Calculated properties

- monoclinic Na5PuO6 [C2/m, #12]: DFT (PBEsol) a 5.786 Å, lattice parameter b 9.939 Å, unit-cell edge length c 5.715 Å
- trigonal VCl3 [P-31m, #162]: r2SCAN+D3(BJ) a 5.998 Å, unit-cell edge length c 5.795 Å
- rhombohedral Y3ScO6 [R-3, #148], K on the Sc site (site 1 of 2), substituted fraction x = 1/4: r2SCAN meta-GGA a 9.478 Å, unit-cell edge length c 11.21 Å, average of the 6 shortest interatomic distances from the doping site 2.422 Å, volumetric strain based on volume per atom 3.120 %
- epsilon-InSe [P-6m2], Mo substituting for Se (site 1 of 2), 1 in 16: r2SCAN+rVV10 a 4.015 Å, unit-cell edge length c 16.36 Å, average of the 3 shortest interatomic distances from the doping site 2.853 Å, volumetric strain based on volume per atom -3.044 %
- monoclinic Mn3Ga [P2_1/m, #11], In on the Ga site, substituted fraction x = 1/8: DFT (PBEsol) (remark: doubtful) a 5.082 Å, lattice parameter b 4.158 Å, unit-cell edge length c 5.086 Å, average of the 12 shortest interatomic distances from the doping site 2.653 Å, volumetric strain based on volume per atom 2.285 %
- rhombohedral Ba4As [R-3m, #166]: r2SCAN meta-GGA a 9.285 Å, unit-cell edge length c 11.37 Å
- rhombohedral Al4N2PAs [R3m, #160]: r2SCAN meta-GGA a 3.486 Å, unit-cell edge length c 35.22 Å
- rhombohedral ordered Mg0.5Zn0.5Ga2O4 [R3m, #160]: HSE06 hybrid DFT a 5.882 Å, unit-cell edge length c 14.35 Å
- orthorhombic LiH2OCl [Pmma, #51], P on the O site, substituted fraction x = 1/8: r2SCAN meta-GGA a 5.851 Å, lattice parameter b 3.805 Å, unit-cell edge length c 5.342 Å, average of the 2 shortest interatomic distances from the doping site 1.406 Å, volumetric strain based on volume per atom 6.501 %
- CuTiO3 [P-1], N substituting for O (site 3 of 3), 1 in 18: r2SCAN meta-GGA a 4.867 Å, lattice parameter b 5.126 Å, unit-cell edge length c 5.230 Å, average of the 3 shortest interatomic distances from the doping site 1.893 Å, volumetric strain based on volume per atom 0.500 %
- FeCo2Si [Fm-3m]: DFT (PBEsol) a 5.545 Å, density ρ 7.862 g/cm3, mean NN distance 2.401 Å, mean bond length at the Si site for 8-fold coordination 2.401 Å [measured: a = 5.64 Å (Heusler)]
- monoclinic La4N2O3 [C2/m, #12]: r2SCAN meta-GGA a 12.21 Å, lattice parameter b 3.696 Å, unit-cell edge length c 9.390 Å
- triclinic Ba2LaRuO6 [P-1, #2], Sc on the Ba site, substituted fraction x = 1/6: r2SCAN meta-GGA (remark: not the ground state) a 5.930 Å, lattice parameter b 6.044 Å, unit-cell edge length c 6.047 Å, average of the 12 shortest interatomic distances from the doping site 2.879 Å, volumetric strain based on volume per atom -3.390 %
- tetragonal zircon BiVO4 [I41/amd], Cd substituting for Bi, 1 in 6: r2SCAN meta-GGA a 7.239 Å, unit-cell edge length c 6.430 Å, average of the 8 shortest interatomic distances from the doping site 2.448 Å, volumetric strain based on volume per atom -2.274 %
- orthorhombic CsCuS4 [P2_12_12_1, #19], Sb on the S site (next to 1 Cu and 1 S), substituted fraction x = 1/32: DFT (PBEsol) a 5.192 Å, lattice parameter b 8.821 Å, unit-cell edge length c 13.56 Å, average of the 2 shortest interatomic distances from the doping site 2.463 Å, volumetric strain based on volume per atom 1.657 %
- trigonal Sn3Br2I4 [P-3m1, #164]: r2SCAN+rVV10 a 4.428 Å, unit-cell edge length c 20.38 Å
- ZnAl2O4 spinel [Fd-3m]: r2SCAN meta-GGA a 8.079 Å [measured: a = 8.08 Å (spinel)]
- orthorhombic CaCuPtO4 [Imma, #74], Cl on the O site (4-fold site), substituted fraction x = 1/16: r2SCAN meta-GGA a 5.808 Å, lattice parameter b 6.157 Å, unit-cell edge length c 9.980 Å, average of the 4 shortest interatomic distances from the doping site 2.610 Å, volumetric strain based on volume per atom -0.353 %
- tetragonal TiV2Pt9 [P4/mmm, #123]: r2SCAN meta-GGA a 3.908 Å, unit-cell edge length c 11.73 Å
- rhombohedral YOCl, S on the O site, substituted fraction x = 1/8: HSE06+D3 a 3.870 Å, unit-cell edge length c 28.37 Å, average of the 4 shortest interatomic distances from the doping site 2.500 Å, volumetric strain based on volume per atom 5.048 %
- monoclinic InVO4 [C2/m, #12], P on the O site (site 1 of 5), substituted fraction x = 1/32: HSE06 hybrid DFT a 10.38 Å, lattice parameter b 9.605 Å, unit-cell edge length c 7.128 Å, average distance from the dopant site to its nearest neighbor 2.239 Å, volumetric strain based on volume per atom 3.849 %
- triclinic Ca2AlGeP [P-1, #2], In on the Al site, substituted fraction x = 1/6: r2SCAN meta-GGA a 4.225 Å, lattice parameter b 6.726 Å, unit-cell edge length c 8.527 Å, average of the 4 shortest interatomic distances from the doping site 2.691 Å, volumetric strain based on volume per atom 1.655 %
- WMoS2Se2 [Pmm2], I substituting for S (next to 1 Mo and 2 W), 1 in 8: r2SCAN+rVV10 a 3.260 Å, lattice parameter b 13.06 Å, unit-cell edge length c 5.645 Å, average of the 3 shortest interatomic distances from the doping site 2.815 Å, volumetric strain based on volume per atom 3.570 %
- tetragonal RuCuAl4 [P4/mmm, #123]: DFT (PBEsol) a 4.112 Å, unit-cell edge length c 5.783 Å, density ρ 4.629 g/cm3, mean NN distance 2.510 Å, shortest interatomic distance d_min 2.509 Å
- triclinic HgVO3 [P-1, #2]: rev-vdW-DF2 a 3.587 Å, lattice parameter b 4.824 Å, unit-cell edge length c 8.688 Å, density ρ 6.774 g/cm3, mean NN distance 1.804 Å [measured: a = 3.592, b = 4.752, c = 8.588 Å (single crystal, single-crystal X-ray diffraction, on the paper's own axes)]
- monoclinic U3Cu4Ge4 [C2/m, #12]: DFT (PBEsol) a 7.701 Å, lattice parameter b 13.57 Å, unit-cell edge length c 4.290 Å
- TiVInC [P63mc]: r2SCAN meta-GGA a 3.073 Å, unit-cell edge length c 13.80 Å, density ρ 6.642 g/cm3, mean NN distance 2.278 Å, shortest interatomic distance d_min 2.045 Å
- rhombohedral Rb2ScAgF6 [R-3, #148], Mn on the Sc site, substituted fraction x = 1/4: r2SCAN meta-GGA a 6.196 Å, unit-cell edge length c 15.13 Å, average of the 6 shortest interatomic distances from the doping site 1.944 Å, volumetric strain based on volume per atom -1.438 %
- monoclinic Ba2CoSi2O7, F on the O site (site 2 of 4), substituted fraction x = 1/28: HSE06 hybrid DFT a 8.528 Å, lattice parameter b 10.72 Å, unit-cell edge length c 8.586 Å, average distance from the dopant site to its nearest neighbor 1.649 Å, volumetric strain based on volume per atom 1.253 %
- orthorhombic ZnSiN2 [Pna2_1, #33], Ag on the Zn site, substituted fraction x = 1/8: r2SCAN meta-GGA a 5.252 Å, lattice parameter b 6.332 Å, unit-cell edge length c 5.032 Å, average of the 4 shortest interatomic distances from the doping site 2.221 Å, volumetric strain based on volume per atom 1.780 %
- tetragonal CsMg4Bi3 [P4/mmm, #123]: r2SCAN meta-GGA a 4.823 Å, unit-cell edge length c 11.68 Å
- monoclinic Ag2CO3, Ir on the Ag site, with 12.5% iridium: r2SCAN meta-GGA a 3.158 Å, lattice parameter b 9.690 Å, unit-cell edge length c 5.030 Å, average of the 3 shortest interatomic distances from the doping site 2.205 Å, volumetric strain based on volume per atom 1.768 %